First-principles data

r2SCAN run on Ca3ScSi8 in P-4m2 finished: magnetic moment per atom = 0.00 μB/atom
r2SCAN run on Mn6CoOs in Cmmm, (111) surface finished: surface energy σ = 2.27 J/m2
r2SCAN run on Lu2Co12P7 in P-6 finished: magnetic moment per atom = 0.30 μB/atom; vs experimental value: saturation moment per atom = 0.19 μB
HSE06 run on LiBC4N4 in P-43m finished: formation energy per atom = 0.01 eV atom⁻¹
r2SCAN run on ZrSnO4 in Cmmm finished: formation energy per atom = -2.76 eV atom⁻¹
rev-vdW-DF2 run on TeSe in P1 finished: magnetic moment per atom = 0.00 μB/atom
r²SCAN+rVV10 run on Dy2MgTiO6 in P21/c (remark: without LO-TO splitting) finished: highest-frequency Γ mode without LO–TO splitting = 711 cm^-1
HSE06 run on cubic antiperovskite Ca3BiN finished: volume = 23.4 Å³/atom; vs experimental value: volume = 23.36 Å³/atom (diffraction)
r2SCAN run on V6Si5 in Ibam finished: increase in Raman shift of the highest-energy Raman-allowed mode under a linear compression of 1% = 21.7 cm^-1
Boltzmann equation in the hybrid HSE06 run on SrGa2As2O7 in R32 finished: average phonon linewidth-to-frequency ratio at room temperature from the Boltzmann transport equation with HSE06 = 17.89 %
r²SCAN+rVV10 run on zircon-type thulium phosphate finished: rigidity modulus = 77 GPa, E = 202 GPa; vs experimental value: Young's modulus = 162 GPa (polycrystal, 98% dense)
the Boltzmann equation for a metal (r²SCAN, scaled by Ziman's formula, with PBEsol's spin-orbit correction) run on Ta4MoC4 in I4/m finished: electrical resistivity due to phonon scattering at 77 K in the Ziman approximation, using r2SCAN with any correction for spin-orbit interaction = 3.81 μΩ cm
strained cells' stresses (r²SCAN) run on potassium germanide in I4_1/acd finished: longitudinal modulus used as AMSET input = 32 GPa
DD-r²SCANH with spin-orbit coupling run on monoclinic strontium orthosilicate finished: calculated bandgap = 8.18 eV
r2SCAN run on Co2Ge in Pnma finished: ρ_calc = 9.30 g cm⁻³, E_compound − E_competing phases = 81 meV per atom, cohesive energy Ec = 4.43 eV atom⁻¹, DOS(EF) = 0.58 per eV per atom; vs experimental value: Co2Ge (hexagonal, P63/mmc): density = 8.91 g/cm³
r2SCAN run on SrCu4Si3 in P4/mmm, (1 0 3) facet finished: surface energy σ = 1.03 J/m2